Simulation summary

We ran PBEsol on wurtzite-derived MgGeN2 and found that its mass density is 4.406 g/cm^3, its average nearest-neighbor distance ⟨d_NN⟩ is 1.913 Å, its unit cell dimension a is 5.499 Å, its unit-cell edge length b is 6.620 Å, its c lattice constant is 5.175 Å and its average Ge-site bond length (4 nearest neighbors) is 1.868 Å. In experiments on MgGeN2 (Pna21), the density is 4.41 g/cm³ (X-ray density, X-ray powder diffraction) and a = 5.502, b = 6.625, c = 5.184 Å (293 K, powder XRD, on the paper's own axes).
When ZrSi2O6 in C2 (on the lattice of GeSi2O6) is calculated with HSE06, the computed direct band gap is 7.102 eV.
When a sheet of Hf2S3Se is calculated with r2SCAN, the ionization potential is 6.35 eV.
We ran GW (G0W0@PBEsol) on hexagonal La2O3 in P-3m1 (+2% uniaxial strain along [0001]) and found that its computed energy band gap is 5.54 eV. As measured, unstrained La2O3 (P-3m1) has a band gap of 6.0 eV (indirect, approximate).
When hexagonal close-packed Li (+1.2% biaxial strain in the (11-20) plane) is calculated with SevenNet-l3i5 (machine-learned potential) (remark: without LO-TO splitting), the highest Γ-point phonon frequency is 258 cm⁻¹.
When Ga4SbAs3 in P-43m is calculated with PBE+D3(BJ) (remark: doubtful), the calculated Vickers hardness (empirical relation) is 5.452 GPa, the polycrystalline longitudinal elastic wave velocity v_l is 4.545 km s⁻¹, the transverse sound velocity v_t of the polycrystalline aggregate is 2.617 km s⁻¹ and the Debye temperature Θ_D from the average sound velocity is 297.4 K.
We ran r2SCAN on Sn3C2Ge in P63mc and found that its formation energy from the elements is 0.72 eV per atom.
We ran MACE-MPA-0+D3(BJ) (machine-learned potential) on HgZnSeTe in R3m (remark: without LO-TO splitting) and found that its highest Γ-point phonon frequency is 172 cm⁻¹.
We ran PBE on RuAl2 in I4/mmm (-1.5% uniaxial strain along [100], other dimensions held) (remark: without LO-TO splitting) and found that its highest Γ-point phonon frequency is 444 cm⁻¹.
When BVO4 in I-4 is calculated with r2SCAN, the CBM effective mass is 2.72 m_0.
When ferroelectric LiTaO3 in R3c (started as R3c) is calculated with PBEsol (remark: doubtful: it includes the strain energy of another functional's geometry), the relative total energy (C2/c phase taken as zero) is -56.26 meV per atom.
We ran LDA on CoSb6S2 in P-62m and found that its DOS at E_F is 0.749 states/eV per atom.
We ran PBE+U on CsVS2O6 in Cc and found that its unit cell dimension a is 5.334 Å, its unit-cell edge length b is 9.183 Å, its c lattice constant is 14.39 Å and its conventional unit cell angle β is 90.80 °.
We ran optB88-vdW on ZrBr3 in P63/mcm (+1.6% biaxial strain in the (11-20) plane) and found that its average volume per atom is 31.5 Å^3/atom.
When MoZrV2Si4 in Pmm2 is calculated with PBE (remark: doubtful: it includes the strain energy of another functional's geometry), the formation energy from the elements is -0.29 eV per atom.
When MgCd2PAs in P3m1 is calculated with PBEsol, the average volume per atom is 20.9 Å^3/atom.
When Li2ZnSnS4 in I-42m (+1.5% uniaxial strain along [100]) is calculated with LDA, the average volume per atom is 20.1 Å^3/atom.
We ran SevenNet-l3i5+D3(BJ) (machine-learned potential) on GaBiO4 in P3121 (-1.5% biaxial strain in the (0001) plane) and found that its average volume per atom is 14.8 Å^3/atom.
We ran PW91 on PtNi3Si4 in Pm (-1.6% biaxial strain in the (001) plane) and found that its computed energy band gap is 0.00 eV.
We ran PBEsol+D3 on 2H-SnS2 in P-3m1 (+2% biaxial strain in the (0001) plane) and found that its average volume per atom is 22.0 Å^3/atom.
When Si3C in P3m1 (at 1.5 GPa) is calculated with GFN1-xTB (tight binding), the electronic density of states near the Fermi level (within about 0.4 eV) is 0.119 states/eV per atom.
When hexagonal diamond (C) is calculated with PBEsol, the G_Hill is 532.8 GPa, the isotropic Young's modulus in the Voigt–Reuss–Hill (VRH) scheme is 1147 GPa, the elastic stiffness coefficient c11 is 1217 GPa, the elastic stiffness coefficient c12 is 108.0 GPa and the elastic stiffness coefficient c13 is 19.04 GPa. In the lab, C (diamond, Fd-3m) shows a shear modulus of 540 GPa and a Young's modulus of 1140 GPa.
We ran rev-vdW-DF2 on GeGa2Te4 in R-3m (+3% uniaxial strain along [0001]) and found that its unit cell dimension a is 4.073 Å, its c lattice constant is 40.29 Å, its mass density is 6.218 g/cm^3, its average nearest-neighbor distance ⟨d_NN⟩ is 2.812 Å, its minimum first-shell distance around Ga is 2.736 Å and its longest center-to-vertex distance in the Ga coordination polyhedron is 3.075 Å.
We ran PBEsol on NiZnSn2 in P-3m1 (-1% biaxial strain in the (11-20) plane) and found that its average volume per atom is 18.5 Å^3/atom.